Calculated properties

DFT-r2SCAN gives Nd3NS3 in Pnma a volume of 23.3 Å³/atom.
r2SCAN+rVV10 predicts that indium sulphide (In₂S₃) in Cm, #8 has a volume of 22.8 Å³/atom. Experimentally, In2S3 (R-3c) has a volume of 21.83 Å³/atom (diffraction).
r2SCAN+rVV10 gives In₂GeSe₄ in C2/m, #12 a volume of 24.9 Å³/atom.
r2SCAN+rVV10 predicts that Ba2SiTe4 in P21/m has a volume of 37.1 Å³/atom.
r2SCAN+rVV10 predicts that Ag₂SnTe₂Se in Cmc2₁, #36 has a volume of 31.0 Å³/atom.
DFT-r2SCAN predicts that strontium titanium ruthenium oxide (Sr₆TiRu₂O₁₂) in C2/m, #12 has a volume of 13.7 Å³/atom.
r2SCAN+rVV10 predicts that Cu2GaAlTe4 in I-42m has a volume of 27.0 Å³/atom.
DFT-r2SCAN gives Cu₂MnGeSe₄ in Pmn2₁, #31 a volume of 22.3 Å³/atom.
r2SCAN+rVV10 gives C₄H₁₄CdCl₂N₂O₅S in P2₁, #4 a volume of 9.8 Å³/atom. Measurements on it find a volume of 10.19 Å³/atom (293 K, diffraction).
r2SCAN+rVV10 gives BiGe₅Te₄ in I4/mmm, #139 a volume of 26.1 Å³/atom.
DFT-r2SCAN predicts that KLiSO4 in P63 has a volume of 14.1 Å³/atom. In experiments on it, the volume is 14.12 Å³/atom (diffraction).
r2SCAN+rVV10 predicts that Ag3AsSe4 in I-42m has a volume of 25.6 Å³/atom.
DFT-r2SCAN predicts that molybdenum nickel phosphide (MoNiP₂) in P6₃/mmc, #194 has a volume of 13.4 Å³/atom.
r2SCAN+U+rVV10 gives NH₄V(NH₃)O(PO₄) in P2₁, #4 a volume of 8.5 Å³/atom.
DFT-r2SCAN predicts that Ba₃SrZn₂W₂O₁₂ in R3m, #160 has a volume of 13.2 Å³/atom.
r2SCAN+rVV10 gives barium molybdenum telluride (BaMo₃Te₃) in P6₃/m, #176 a volume of 25.9 Å³/atom.
DFT-r2SCAN predicts that cerium manganese nitride (Ce₂MnN₃) in Immm, #71 has a volume of 13.7 Å³/atom. Experiment gives it a volume of 13.41 Å³/atom (diffraction).
r2SCAN+rVV10 predicts that silver niobium sulfide (Ag₃NbS₄) in P4̄3m, #215 has a volume of 26.8 Å³/atom.
DFT-r2SCAN gives Ag₃SbO₄ in P4₁22, #91 a volume of 13.9 Å³/atom.
DFT-r2SCAN gives ScSbO₄ in Cmmm, #65 a volume of 11.9 Å³/atom.
r2SCAN+rVV10 predicts that Ba₆P₃O in Cmc2₁, #36 has a volume of 36.1 Å³/atom.
r2SCAN+rVV10 gives rock salt europium monotelluride a volume of 34.4 Å³/atom. In experiments on it, the volume is 35.68 Å³/atom (diffraction).
r2SCAN+rVV10 predicts that CrTeSe₄ in P2/m, #10 has a volume of 23.9 Å³/atom.
r2SCAN+rVV10 gives Ag2GeTe2Se in Cmc21 a volume of 28.8 Å³/atom.
DFT-r2SCAN gives lenaite (silver iron disulfide) a volume of 20.8 Å³/atom. In experiments on AgFeS2 (I-42d), the volume is 20.62 Å³/atom (diffraction).
r2SCAN+rVV10 gives potassium lutetium antimonide (K₃LuSb₂) in Ibam, #72 a volume of 40.5 Å³/atom.
DFT-r2SCAN gives barium strontium scandium oxide (Ba₂SrSc₂O₆) in I4/mmm, #139 a volume of 16.0 Å³/atom.
r2SCAN+rVV10 predicts that rubidium praseodymium chloride (Rb₂PrCl₅) in Pnma, #62 has a volume of 29.3 Å³/atom.
r2SCAN+U gives TlCoF3 in Pm-3m a volume of 14.2 Å³/atom.
r2SCAN+U+rVV10 predicts that C₂H₁₄CuF₈N₂O₄V₂ in P1̄, #2 has a volume of 8.7 Å³/atom. In experiments on C2H14CuF8N2O4V2 (P-1), the volume is 9.03 Å³/atom (100 K, diffraction).
r2SCAN+U predicts that HgV₂(P₂O₇)₂ in P1̄, #2 has a volume of 12.4 Å³/atom. In experiments on it, the volume is 12.29 Å³/atom (diffraction).
DFT-r2SCAN predicts that Al₄SiO₈ in C2/m, #12 has a volume of 9.5 Å³/atom.